DFT results

[GGA-PBEsol] CsCl-type NiAl: B_0 = 174 GPa [measured: bulk modulus = 158 GPa]
[GGA-PBE] NaH (Fm-3m): B_0 = 24 GPa [measured: bulk modulus = 19 GPa (NaCl)]
[revPBE+D3] fluorite-type SrCl2 (Fm-3m): B_0 = 36 GPa [measured: bulk modulus = 36.81 GPa (fluorite, single crystal, 298 K, adiabatic, Hill average from single-crystal elastic constants, Brillouin scattering)]
[GGA-PBEsol] Hf3ScN4 (Pm-3m, no. 221): B_0 = 277 GPa
[DFT-LDA] rock-salt KH: B_0 = 18 GPa [measured: bulk modulus = 15.6 GPa (powder, high-pressure X-ray diffraction)]
[GGA-PBEsol] LiIS3 (P6_3, no. 173): B_0 = 8 GPa
[GGA-PBEsol] PtAs2 (Pa-3, no. 205): B_0 = 157 GPa [measured: bulk modulus = 224 GPa (cubic pyrite, powder, synchrotron X-ray diffraction in diamond anvil cell)]
[GGA-PBEsol] β-Li3N, [1-100] axis strained uniaxially by -1.5%: B_0 = 71 GPa